Simulation summary

Hf4 N4 Sc1 (space group I4/m) by the bands' velocities (r2SCAN, with PBEsol's spin-orbit correction) => unscreened plasma frequency (r2SCAN, spin-orbit corrected where applicable) 4.08 eV
tricalcium tellurate (space group P21/c) by Boltzmann equation in the hybrid HSE06 => off-diagonal share of the lattice thermal conductivity at 300 K in an HSE06 BTE calculation 17.47 %, lattice thermal conductivity anisotropy ratio κ_max/κ_min at 300 K (BTE, HSE06) 1.06, LTC in the most thermally resistive direction at 300 K from the phonon Boltzmann equation at the HSE06 level 2.94 W/mK, HSE06 average phonon linewidth-to-frequency ratio at 300 K 3.1 %, average lattice thermal conductivity at 300 K (HSE06) 3.05 W/mK
Ag2HgSnSeS3 (space group Cm) by r2SCAN => heat of formation -0.30 eV/atom
3R-MoS2 (space group R3m) by an independent-particle absorption spectrum (r2SCAN, shifted to HSE06's gap) => calculated blueshift of the optical absorption onset from the electronic band gap 0.73 eV, double refraction for 589 nm light 2.007, refractive index n (λ = 589 nm) 4.58 [experiment: refractive index 4.12 (3-layer polytype, at 1520 nm, in the basal plane, s-SNOM imaging of waveguide modes); MoS2 (layered, uniaxial, P63/mmc): size of the birefringence 1.34 (at 1550 nm, optically negative, spectroscopic ellipsometry)]
S3 Te1 Zn4 (space group P-43m) by r2SCAN+rVV10 => net spin moment 0.00 μB per atom
Pb1 Sc2 Te4 (space group I41/amd) by r2SCAN+rVV10 => heat of formation -1.07 eV/atom
K1 O3 Rb1 Sn2 (space group R-3m) by HSE06 with spin-orbit coupling where it matters, at 300 K => HSE06 density-of-states hole mass m_dh 0.24 mₑ
Ga1 Hf2 N1 Zr1(010) slab (space group Cmcm) by r2SCAN => specific surface energy 2.22 J m⁻²
V2GaC (space group P63/mmc) by r2SCAN => λ_ep⟨(ħω)²⟩ in r²SCAN, including any correction for spin–orbit coupling 541 meV², ω_log 31.2 meV
lead tetragermanate (space group C2) by r2SCAN => calculated density 5.97 g/cc, decomposition energy (negative if stable) 19 meV/atom, cohesive energy E_c 4.87 eV/atom [experiment: PbGe4O9 (otjisumeite): density 5.77 g/cm³ (single crystal, calculated from X-ray cell)]
K2 Mg2 O7 Si2(10-12) slab (space group P-31m) by r2SCAN => specific surface energy 1.07 J m⁻²
In8 Ni1 Y2(112) slab (space group P4/mmm), without spin polarization by r2SCAN => specific surface energy 0.79 J m⁻²
O4 Sn1 Ti1 (space group Cmmm) by r2SCAN => rigidity modulus 109 GPa, modulus of elasticity in tension 280 GPa
MgPdAl (space group Pnma) by r2SCAN+rVV10 => rigidity modulus 33 GPa, modulus of elasticity in tension 89 GPa
Ruddlesden-Popper Sr2CoO4 by r2SCAN => heat of formation -2.30 eV/atom
KBaCu2Te4 (space group I4mm) by r2SCAN+rVV10 => lowest plasma energy ħω_p over all polarisations 0.12 eV, ω_p,mid/ω_p,max (principal values) 1, solar absorptivity of a planar surface 50 %, T_vis (daylight, 10 nm thick film) 85 %, plasmonic quality factor −ε_1/ε_2 at 633 nm 0.00, R at 633 nm 38 %
Ba4Hf3O10 (space group I4/mmm) by r2SCAN => calculated density 7.86 g/cc, decomposition energy (negative if stable) 0 meV/atom, cohesive energy E_c 6.83 eV/atom
Ca2 O3 Sr1 (space group P-3m1), temperature: 300 by HSE06 => lattice thermal conductivity (LTC) along the highest-LTC direction, HSE06-BTE, 300 K 9.15 W/mK, mean lattice contribution to the thermal conductivity at 300 K with all elements monoisotopic (Boltzmann equation, HSE06) 8.76 W/mK, relative weight of the four-phonon channel in the scattering of phonons that carry heat, from HSE06-based Boltzmann transport at 300 K 6.9 %, Λ at κ_cum/κ_L = 0.5 (HSE06 phonon BTE, 300 K) 29.2 nm, HSE06 lattice thermal conductivity in the a direction at 300 K from the phonon BTE 9.15 W/mK, κ_L along b at 300 K (BTE, HSE06) 9.15 W/mK
4H-PbI2 (space group P63mc) by HSE06+D3 => net spin moment 0.00 μB per atom
ZnAlSbTe (space group Pmn21), temperature: 300, mass of: Al, mass: 200.6 by Boltzmann equation in r2SCAN+rVV10, with Al's mass set to 200.6 => orientation-averaged phonon thermal conductivity at 300 K from the Boltzmann transport equation using r²SCAN and a modified mass for one element 10.61 W/mK, lattice thermal conductivity along the most conductive direction at 300 K (BTE, r2SCAN, atomic mass of one element changed) 12.07 W/mK, lowest directional κ_L at 300 K (r2SCAN, phonon BTE, mass of one element altered) 9.85 W/mK, lattice thermal conductivity anisotropy κ_max/κ_min at 300 K with one element's mass changed (BTE, r2SCAN) 1.23, κ_lat (avg., isotopically pure, 300 K, r2SCAN-BTE, mass of one element modified) 10.75 W/mK, average frequency-normalised phonon broadening at 300 K from Boltzmann transport in r2SCAN with a modified mass for one element 0.92 %
Ba4 Sb1 Sn1(213) slab (space group I41/amd) by r2SCAN => specific surface energy 0.43 J m⁻²
Be1 Er6 S5 (space group C2/m) by r2SCAN => phonon-limited resistivity at 300 K along the most conductive direction (r2SCAN) 26.68 μΩ·cm
P1 Ti2 (space group Pnma) by r2SCAN => incompressibility 162 GPa
Cu4 Mn1 S4 (space group I-42m) by r2SCAN => calculated density 4.79 g/cc, decomposition energy (negative if stable) 16 meV/atom, cohesive energy E_c 3.85 eV/atom, Fermi-level density of states 0.37 per eV per atom
Zn3MoN4 (space group Pmn21) by r2SCAN => phononic thermal conductivity κ_ph parallel to the crystallographic a axis at 300 K from the BTE at the r2SCAN level 30.37 W/mK, κ_L along b at 300 K (r2SCAN, phonon BTE) 28.99 W/mK, lattice thermal conductivity along [001] at 300 K obtained by solving the BTE with r2SCAN force constants 35.11 W/mK, cutoff MFP giving half of the total lattice thermal conductivity at 300 K by the BTE with the r2SCAN meta-GGA 221.2 nm, isotopically pure average lattice thermal conductivity at 300 K (r2SCAN, BTE) 33.86 W/mK, τ_4ph⁻¹/τ_tot⁻¹ for heat-carrying modes (r2SCAN-BTE, T = 300 K) 7.0 %
Se3 Te1 Zn4 (space group R3m) by r2SCAN+rVV10 => phononic thermal conductivity κ_ph parallel to the crystallographic a axis at 300 K from the BTE at the r2SCAN level 13.11 W/mK, κ_L along b at 300 K (r2SCAN, phonon BTE) 13.11 W/mK, lattice thermal conductivity along [001] at 300 K obtained by solving the BTE with r2SCAN force constants 10.23 W/mK, cutoff MFP giving half of the total lattice thermal conductivity at 300 K by the BTE with the r2SCAN meta-GGA 122.9 nm, isotopically pure average lattice thermal conductivity at 300 K (r2SCAN, BTE) 12.69 W/mK, τ_4ph⁻¹/τ_tot⁻¹ for heat-carrying modes (r2SCAN-BTE, T = 300 K) 17.0 %
9R elemental lithium by r2SCAN, with independent particles => imaginary part of the film's refractive index at 193 nm 0.65, 193 nm refractive index (RI) of the film 0.36
HfZr3O8 (space group P1), (-111) surface by r2SCAN+rVV10 => specific surface energy 1.60 J m⁻²
Cs1 Li6 Nb1 O6 (space group R-3m) by Boltzmann equation in the hybrid HSE06 => off-diagonal share of the lattice thermal conductivity at 300 K in an HSE06 BTE calculation 10.49 %, lattice thermal conductivity anisotropy κ_max/κ_min at 300 K (HSE06) 1.04, HSE06 lattice thermal conductivity along the least conductive direction at 300 K 4.98 W/mK, HSE06 average phonon linewidth-to-frequency ratio at 300 K 2.8 %, direction-averaged lattice thermal conductivity κ_lat at 300 K from the HSE06 phonon BTE 5.04 W/mK
wurtzite-kesterite Ag2ZnSiS4 by HSE06 with spin-orbit coupling where it matters, over all directions => electron band mass 0.24 mₑ
Al1 Ga1 O3(102) slab (space group Pna21) by r2SCAN => specific surface energy 1.59 J m⁻²
Al10Si2O19 (space group Pm) by a fit to the RPA's screening (on r2SCAN's bands) => inverse screening radius 1.39 Å⁻¹